Calculated properties

| Formula | Space group | Case | Functional | Result | experiment |
|---|---|---|---|---|---|
| high quartz (SiO2) | - | - | r²SCAN | V/N 14 Å^3/atom | volume 13.23 Å³/atom (diffraction) |
| In2O3 | C2/m | - | GGA-PBEsol | total energy with respect to the Ia-3 structure 92.93 meV per atom | - |
| Ba2ZrSnSe6 | P4/mmm | - | MACE-MPA-0 (machine-learned potential) | bulk modulus B 40 GPa | - |
| AlB3N2P2 | Imm2 | - | PET-OMat-S+D3(BJ) (machine-learned potential) | formation enthalpy -0.2 eV/atom | - |
| Cs2K4Mn2O5 | P42/mnm | - | PBE+U | V/N 23 Å^3/atom | - |
| ordered NbS1.5Se0.5 | P3m1 | - | PBE+D3(BJ) | lowest Γ-point phonon frequency excluding acoustic modes (imaginary reported as negative) 11.28 cm-1 | - |
| cubic perovskite PbVO3 | - | no spin | GGA-PBE | cell parameter a 3.898 Å; mass density 8.585 g cm⁻³; avg. NN distance r_NN 2.110 Å | - |
| zinc-blende GaSb | F-43m | +2% uniaxial strain along [111] | MACE-MPA-0 (machine-learned potential) | lowest Γ-point phonon frequency excluding acoustic modes (imaginary reported as negative) 194.1 cm-1 | - |